DFT results

Compound, Space group, experiment, Theory, Remark, Result
calcium monoaluminate, "P2/c, monoclinic", -, r²SCAN, -, shear modulus of elasticity 58 GPa; Young's modulus E 155 GPa
MgSn(BO3)2, R-3, -, HSE06, -, computed Eg 5.92 eV
CuMn2NTe, "P4/mmm, tetragonal", -, r²SCAN, -, volume 14.9 Å³/atom
Mn3Fe8AlS16, P-4m2, -, r²SCAN, -, volume 18.3 Å³/atom
scheelite lithium gadolinium tetrafluoride, -, -, r²SCAN, -, total magnetic moment per atom 0.00 μ_B/atom
Pd5Cl14, "C2, monoclinic", -, r2SCAN+rVV10, -, heat of formation -0.64 eV atom⁻¹
Zr3Ni4Sb4, "I-42m, tetragonal", -, HSE06, -, computed min. direct gap 1.33 eV
potassium biselenite, "P-1, triclinic", -, r²SCAN, -, total magnetic moment per atom 0.00 μ_B/atom
NiMn2FeO6, R3, -, r²SCAN, -, heat of formation -1.79 eV atom⁻¹
TlZn2InF6, "Fm-3m, cubic", -, PBE0, -, volume 14.3 Å³/atom
magnesite (magnesium carbonate), -, volume = 9.32 Å³/atom (diffraction), PBE0, -, volume 9.3 Å³/atom
Cs2KP, P63/mmc, -, r2SCAN+rVV10, without LO-TO splitting, top zone-centre optical mode 159 cm-1
KNb3Te6, "P-62m, hexagonal", -, r2SCAN+rVV10, the magnetic order is undecided, total magnetic moment per atom 0.00 μ_B/atom
PH5Cl4, C2/m, -, r2SCAN+D4, -, density ρ 1.62 g/cc
Cr5O8, P-1, -, r2SCAN+U, -, maximum atomic magnetic moment μ_max 2.31 Bohr magnetons; μ0M 0.00 T; abs(P(EF)) 0.0 %; energetic preference for ferromagnetism over the lowest-lying alternative ordering -11.2 meV per magnetic atom
Li8Sb2O9, "P-1, triclinic", -, "a learned potential, on a structure that the potential relaxed and DFT didn't", -, "equilibrium volume V0 from ML force field relaxation only (no DFT relaxation) 9.55 Å³/atom; MLFF formation energy E_form of the MLFF-optimised structure without DFT re-optimisation -2.120 eV atom⁻¹; machine-learned force field energy above the hull of competing phases (MLFF-optimised geometry, not optimised by DFT) 14 meV atom⁻¹"